Crystal & Space group & Case & Method & Remark & Result & measured \\
\hline
Co3Ni4B3 & P63mc & (20-21) surface & GGA-PBEsol & - & surface formation energy 2.87 J/m^2 & - \\
Zn4BeO5 & Cc & - & r²SCAN & - & formation enthalpy -1.87 eV atom⁻¹ & - \\
Au$_4$S & Pm & - & r2SCAN+rVV10 & - & formation enthalpy 0.09 eV atom⁻¹ & - \\
Ni$_2$CuSi$_2$ & Pmc2$_1$ & - & r²SCAN & - & average volume per atom 11.7 Å³ per atom & - \\
CoSnWO$_6$ & Pbcn & - & r2SCAN+U+rVV10 & - & average volume per atom 11.2 Å³ per atom & - \\
CdZn3As2I2 & C2 & - & HSE & - & calculated lowest direct bandgap 1.92 eV; mass per unit volume 5.01 g cm⁻³; energy above the convex hull of competing phases 7 meV/atom & - \\
MgMnGe$_2$O$_6$ & P$\bar{3}$m1 & - & r2SCAN+U & - & B$_0$ 171 GPa & - \\
InFeMg₃N₄ & P2₁/c & - & r²SCAN & - & formation enthalpy -0.55 eV atom⁻¹ & - \\
ScZrTa$_3$C$_5$ & R3m & - & r²SCAN & - & net magnetization 0.00 μB/atom & - \\
In2MoO3 & P1 & - & r²SCAN & - & mass per unit volume 6.75 g cm⁻³; energy above the convex hull of competing phases 49 meV/atom; cohesive energy of the solid 4.68 eV atom⁻¹; N(E$_F$) 0.20 per eV per atom & - \\
BaSrRuNbO6 & F-43m & - & r²SCAN & - & largest atom-resolved magnetic moment 0.63 μ_B; spontaneous magnetization 0.09 T; abs((N_↑ − N_↓)/(N_↑ + N_↓)) at E$_F$ 100 %; FM stabilisation energy against the most favourable competing order 49 meV per magnetic atom & - \\
Pb$_2$MnO$_4$ & P$\bar{4}$2$_1$c & - & r2SCAN+U & - & shear modulus of elasticity 34 GPa; modulus of elasticity 87 GPa & - \\
Ru2Pd3Sb5 & Pnma & - & r2SCAN+rVV10 & - & mass per unit volume 9.76 g cm⁻³; energy above the convex hull of competing phases 31 meV/atom; cohesive energy of the solid 4.40 eV atom⁻¹; N(E$_F$) 0.38 per eV per atom & - \\
Th$_2$PaAuAs$_2$ & P$\bar{3}$m1 & - & r2SCAN+rVV10 & the magnetic order is undecided & net magnetization 0.00 μB/atom & - \\
Ca$_4$P$_2$Te & I$\bar{4}$2d & (100) facet & r²SCAN & may be polar & surface formation energy 0.90 J/m^2 & - \\
Cs$_5$Ca$_{10}$Br$_2$Cl$_2$F$_{21}$ & C2/m & - & r²SCAN & - & average volume per atom 18.6 Å³ per atom & - \\
orthorhombic lanthanum rhodate & - & - & HSE & - & average volume per atom 12.4 Å³ per atom & volume 12.43 Å³/atom (294 K, diffraction) \\
Zn$_2$FeScO$_5$ & Pmc2$_1$ & - & r2SCAN+U & - & average volume per atom 11.6 Å³ per atom & - \\
CdMn$_2$UO$_6$ & P1 & - & r2SCAN+U+rVV10 & - & net magnetization 0.00 μB/atom & - \\
FeAgAl$_2$ & P4/mmm & - & r²SCAN & - & formation enthalpy -0.19 eV atom⁻¹ & - \\
BeAl$_2$VO$_6$ & P2$_1$/c & - & r2SCAN+U & the magnetic order is undecided & net magnetization 0.00 μB/atom & - \\
YHfSnN3 & Cm & - & r2SCAN+rVV10 & - & net magnetization 0.00 μB/atom & - \\
WMo6Re2C9 & P-62m & - & r²SCAN & - & shear modulus of elasticity 287 GPa; modulus of elasticity 691 GPa & - \\
CuMoO$_3$ & P$\bar{6}$m2 & - & r²SCAN & - & average volume per atom 15.7 Å³ per atom & - \\
ZnGa$_2$SiS$_6$ & P2 & non-spin-polarized & r2SCAN+rVV10 & - & formation enthalpy -0.83 eV atom⁻¹ & - \\
Hf$_2$Ag$_3$B$_3$ & Cmcm & - & r²SCAN & - & net magnetization 0.00 μB/atom & - \\
Ba$_8$MgCr$_2$TiRu$_4$O$_{24}$ & P4/mmm & - & r²SCAN & - & shear modulus of elasticity 103 GPa; modulus of elasticity 255 GPa & - \\
AgBI$_4$ & P$\bar{4}$2c & - & derived from r2SCAN and from the RPA on the volume (on r2SCAN's orbitals) & - & RPA contraction 5.2 % & - \\
InAl3N4 & P3m1 & - & the learned potential PET-MAD, at its own relaxed structure and not DFT's & - & volume V after geometry optimisation with a machine-learned force field 11.34 Å³ per atom; ML-potential energy of formation for structures optimised with the same potential -1.080 eV atom⁻¹; machine-learned force field energy above the hull of competing phases at MLFF-optimised geometries 157 meV/atom & - \\
NiTiMoO$_6$ & C2/c & - & r2SCAN+U & - & average volume per atom 11.7 Å³ per atom & - \\
Mg4Co2Pd5Sb4 & P-42m & double counting: fixed, bands: r2scan, kelvin: 600 & r2SCAN+DMFT at 600 K with a fixed double counting & - & magnetic-ion contribution to the states at the poorer edge of the DMFT gap (0 if there is no gap or a wide band sets it) 0.00 % & - \\
ScTi$_3$O$_6$ & C2 & - & r2SCAN+U & - & formation enthalpy -3.33 eV atom⁻¹ & - \\